* LaSbN2I2 (Pmm2): PBE+D4 volume 27.5 Å³ per atom
* CsCl-type AgMg: r²SCAN elastic constant C44 55.01 GPa, Poisson's ratio (Hill average) 0.302, longitudinal speed of sound in a polycrystal 4.340 km/s, transverse speed of sound in a polycrystal 2.312 km/s, elastic Debye temperature 293.6 K [expt.: C44 = 48 GPa (B2, single crystal, 298 K)]
* 9R elemental lithium (R-3m): PET-MAD-S 1.6 (machine-learned potential) volume 21.1 Å³ per atom [expt.: volume = 21.06 Å³/atom (20 K, diffraction)]
* IrZrP2 (P4/nmm): GGA-PBEsol formation energy -0.88 eV per atom
* tetragonal BaTiO3 (P4mm), -1% uniaxial strain along [001]: rigid-ion Morse (force field) (remark: doubtful) lowest optical phonon at the zone centre (negative if imaginary) 192.3 cm⁻¹
* InGa3AlAs5 (Imm2), Imm2 order with 20% unlike pairs: HSEsol (remark: doubtful: it includes the strain energy of another functional's geometry) energy relative to the Imm2 order with 40% unlike pairs -2.383 meV/atom
* B3N2P (Cm): MACE-MPA-0+D3(BJ) (machine-learned potential) (remark: doubtful: it relaxed to a cell whose proportions differ from the given one's by over 8%) elastic Debye temperature 1035 K
* SrCoIn4 (Pmma): GGA-PBE formation energy -0.21 eV per atom
* LaZn (Pm-3m): GGA-PBEsol formation energy -0.28 eV per atom [expt.: formation enthalpy = -59.99 kJ/mol, or -0.3109 eV/atom (powder, 298 K, solution calorimetry in liquid tin)]
* Mg (Fm-3m): EAM (force field) volume 23.1 Å³ per atom [expt.: Mg (P63/mmc): volume = 23.79 Å³/atom (diffraction)]
* Hf3N2O3 (Cmcm), +1.5% uniaxial strain along [001]: r²SCAN lattice constant a 4.002 Å, lattice constant b 10.44 Å, lattice constant c 10.64 Å, density 9.132 g/cm³, mean distance to the nearest neighbour 2.078 Å, shortest distance from O to its first shell of neighbours 2.056 Å
* HfSi4CGe4 (R3m): GGA-PBE volume 19.8 Å³ per atom